Computed values

Compound & Symmetry & Case & experiment & Theory & Result \\
\hline
Ti & Fm-3m & - & Ti (P63/mmc): density 4.5 g/cm³ (298 K); Ti (fcc, Fm-3m): a = 4.02 Å (film, nanostructure, nanocrystalline, initial growth stage, ion-beam sputtered) & DFT (PBEsol) & cell parameter a 4.047 Å; ρ$_{calc}$ 4.796 g/cc; average nearest-neighbor distance 2.862 Å; avg. distance from Ti to its 12 NNs 2.862 Å \\
Ti2Cd & I4/mmm & - & volume 18.36 Å³/atom (diffraction) & DFT (PBEsol) & volume 18 Å³/atom \\
InGa$_2$PBi$_2$ & No. 119 & - & - & DFT-LDA & volume 28 Å³/atom \\
BeTe & F-43m & +0.8% biaxial strain in the (001) plane & - & PET-MAD-S 1.6 (machine-learned potential) & E$_{strained}$ − E$_{unstrained}$ 0.964 meV per atom; mean in-plane stress σ$_∥$ (positive = tensile) 0.798 GPa \\